DFT results

With DFT-r2SCAN, we obtain for Al3Cu2IrY3 (P-62m) a volume of 19 Å³ per atom. Calculations on PuURb2Se6 (Fm-3m) with r2SCAN+rVV10 yield a volume of 32 Å³ per atom. With DFT-r2SCAN, we obtain for ZnCoSc2 (Fm-3m) a volume of 17 Å³ per atom. Calculations on Cr2LiNa3S6 (C2/m) with DFT-r2SCAN yield a volume of 18 Å³ per atom. With DFT-r2SCAN, we obtain for Cd2SiF8 (C2/m) a volume of 12 Å³ per atom. Calculations on Pd20Er3P6 (Fm-3m) with DFT-r2SCAN yield a volume of 15 Å³ per atom. With DFT-r2SCAN, we obtain for NbVCP (P-6m2) a volume of 12 Å³ per atom. With DFT-r2SCAN, we obtain for Pt2Zr2Sc (P4/mbm) a volume of 20 Å³ per atom. Calculations on Bi2V3(PO4)6 (P1) with r2SCAN+U yield a volume of 13 Å³ per atom. Calculations on Zr2Mn3Ge (C2/m) with DFT-r2SCAN yield a volume of 16 Å³ per atom. As measured, Ba2MnO6H6 (P21/c) has a volume of 11.10 Å³/atom (298 K, diffraction). With r2SCAN+U, we obtain for Ba2MnO6H6 (P21/c) a volume of 11 Å³ per atom. Calculations on CrCeF5 (C2/c) with r2SCAN+U yield a volume of 17 Å³ per atom.